Ga4Al3BN4As4 [P3m1, #156], Sb_As (next to 3 Al and 1 Ga), site fraction 1/8
functional: revPBE
density of states within about 0.4 eV of the Fermi level: 0.155 states/eV per atom

ScNb2VB4 [Amm2, #38], (010) face, 5.0 Å slab
functional: DFT-PBE
surface energy: 3.16 J/m²

Bi3Se4 [R-3m, #166]
functional: DFT (LDA)
formation energy: -0.26 eV per atom
measured: formation enthalpy -204.5 kJ/mol, or -0.3028 eV/atom (powder, 298 K, EMF of concentration cells)

ZnTe [F-43m]
functional: DFT-PBEsol
volume: 27.9 Å³ per atom
measured: volume 28.22 Å³/atom (diffraction)

Si2CGe [P3m1, #156], (11-20) face, 5.2 Å slab
functional: optB88-vdW
work function: 5.17 eV

In6SbAs4P [Cm]
functional: WC
calculated band gap: 0.00 eV

ZrTiH2 [Pmmm, #47], neutral Zr_Ti, 32-atom supercell, referenced to the pure elements
functional: rev-vdW-DF2
remark: doubtful: it includes the strain energy of another functional's geometry
formation energy: 0.06 eV

WVS2Se2 [P-6m2, #187], Bi_Se, site fraction 1/8
functional: DFT-PBE
density of states within about 0.4 eV of the Fermi level: 0.363 states/eV per atom
spin polarisation near the Fermi level: -4.75 %
largest spin moment on one atom: 0.422 μB

HfZrSn2S8 [Pm, #6]
functional: r2SCAN+D3(BJ)-ATM
formation energy: -1.21 eV per atom

Ti3CN2 [Immm, #71], (001) face, 18.0 Å slab
functional: WC
work function: 2.66 eV

Al4PAs2Sb [Pmm2, #25], neutral Vac_Sb, 32-atom supercell, referenced to the pure elements
functional: DFT (r2SCAN)
formation energy: 3.22 eV

TaNbC2 [R-3m, #166], W_Nb, site fraction 1/7
functional: DFT (LDA)
density of states within about 0.4 eV of the Fermi level: 0.344 states/eV per atom